First-principles data

formula	symmetry	system	theory	result	experimental value
luzonite-type InGa3As4	-	Zn_Ga, 1 in 12	DFT-PBEsol	calculated highest occupied to lowest unoccupied eigenvalue gap 0.000 eV	-
Hf2ReZn	Fm-3m	-	DFT-PBEsol	a 6.512 Å; ρ_calc 14.64 g/cm³; average nearest-neighbour interatomic distance 2.820 Å; minimum nearest-neighbour distance 2.820 Å	-
bcc K	-	-	DFT-r2SCAN	mean density of states in a window of roughly ±0.2 eV centred on EF 0.671 states/eV per atom; average electron speed at the Fermi level 9.069 10⁵ m/s	-
monoclinic WReS2Te2	Pm, monoclinic	freestanding sheet, 1 layer	PBE+D3(BJ)	mean density of states in a window of roughly ±0.2 eV centred on EF 0.406 states/eV per atom	-
rhombohedral GaAlO3	R3m, rhombohedral	freestanding sheet, 1 layer	DFT (LDA)	calculated lowest direct bandgap 2.270 eV	GaAlO3 (alloy, R-3c): band gap = 6.45 eV (film, XPS energy-loss onset)
MnP-type NiGe	-	(001)-oriented surface, 11.5 Å film	DFT-PBEsol	work function φ 4.45 eV	-
ZrMoS4	P-6m2	neutral S vacancy (next to 3 Mo), 54-atom cell	r2SCAN+D3(BJ)	mean density of states in a window of roughly ±0.4 eV centred on EF 0.229 states/eV per atom	-
CdSiCTe	R3m	(11-20) surface, 3.9 Å film	WC	calculated lowest direct bandgap 1.502 eV	-